Calculated properties

## rhombohedral C3 N1 Ta6 (No. 146)
r2SCAN results
ρab (phonon-limited, 300 K): 84.64 μΩ·cm
ρph(300 K) along c: 73.00 μΩ·cm
electron-phonon coupling constant λ: 0.820
mean free path of electrons at 300 K: 2.316 nm

## rhombohedral nickel trifluoride (No. 167), constrained to the PdF3 lattice
BLYP results
magnetization M: 0.28 Bohr magnetons per atom

## monoclinic Ge1 O8 P2 Sr1 (No. 12), -0.5% uniaxial strain parallel to [010]
MACE-MPA-0+D3(BJ) (machine-learned potential) results
volume: 12.4 Å³ per atom
lab value: unstrained Ge1 O8 P2 Sr1 (C2/c): volume = 12.17 Å³/atom (293 K, diffraction)

## monoclinic Br2 Cl3 In3 Na2 (No. 8)
r2SCAN results
remark: doubtful
conduction-band effective mass: 0.46 m0

## rhombohedral Ag3 Cs1 K2 Sb2 (No. 166)
PBEsol results
volume: 31.3 Å³ per atom

## trigonal Al1 In5 N3 P3 (No. 156), shear strain of +3.6% between the [0001] and [1-100] directions
r2SCAN results
remark: without LO-TO splitting
highest optical phonon frequency at Γ: 698 1/cm

## trigonal S3 Se3 Sn2 Ti1 (No. 156)
HSE06+D3(BJ) results
calculated lowest direct band-gap energy E_dir: 1.203 eV

## monoclinic Cu2 Ga1 In1 Se2 Te2 (No. 5)
B3PW91 results
calculated energy band gap: 1.20 eV

## A15 Mo3Ge (Pm-3n)
r2SCAN results
bulk modulus B: 253 GPa

## In4AlN5 (Imm2), +2.4% uniaxial strain along [010]
GFN1-xTB (tight binding) results
remark: without LO-TO splitting
highest optical phonon frequency at Γ: 469 1/cm

## monoclinic Cl2 Hg1 Sb2 Se2 (No. 12), +1.6% biaxial strain parallel to (001)
evGW@r2SCAN results
calculated energy band gap: 1.81 eV

## CsKAuP (P21/m)
r2SCAN results
remark: doubtful
directionally averaged hole effective mass (harmonic mean): 2.259 m0

## tetragonal Cd2 Hg1 Se4 Zn1 (No. 115)
Stillinger-Weber (force field) results
volume: 26.5 Å³ per atom

## cubic Cs1 O1 Rb1 (No. 216)
HSE06 results
remark: without LO-TO splitting
highest optical phonon frequency at Γ: 142 1/cm

## Sr3In4O9 (R32)
PBEsol results
volume: 14.6 Å³ per atom

## cubic Bi1 In4 Sb3 (No. 215)
PBEsol results
volume: 35.4 Å³ per atom

## tetragonal Ag2 Se2 Sr1 (No. 139)
B3LYP results
calculated lowest direct band-gap energy E_dir: 1.682 eV

## trigonal As2 In6 N3 P1 (No. 157)
SG4 results
volume: 20.8 Å³ per atom

## tetragonal Al3 Cu1 P2 Se2 (No. 115), -1% biaxial strain parallel to (001)
AM05 results
calculated energy band gap: 0.96 eV

## monoclinic magnesium metastannate (No. 11), -1.6% uniaxial strain parallel to [010]
PET-OMat-S (machine-learned potential) results
lowest zone-center optical phonon frequency (negative if imaginary): 87.42 1/cm

## orthorhombic Ge1 Sn1 (No. 51)
PBEsol results
electronic density of states near the Fermi level (within about 0.2 eV): 0.099 states/eV per atom
isotropic shear modulus μ (Hill approximation): 27.63 GPa
Young's modulus (Voigt–Reuss–Hill average): 70.33 GPa
Hill-averaged Poisson ratio: 0.273
HV (empirical estimate): 4.173 GPa
longitudinal acoustic velocity (polycrystalline average): 3.989 km/s

## orthorhombic Cs1 I4 Li2 Rb1 (No. 44), +2% biaxial strain parallel to (100)
r2SCAN results
volume: 42.7 Å³ per atom

## 2H-silicon carbide (No. 186), -0.8% uniaxial strain parallel to [1-100]
GFN1-xTB (tight binding) results
volume: 11.3 Å³ per atom
lab value: unstrained SiC (P63mc): volume = 10.34 Å³/atom (diffraction)

## Cd2GeSe4 (I-4)
r2SCAN results
lowest zone-center optical phonon frequency (negative if imaginary): 53.57 1/cm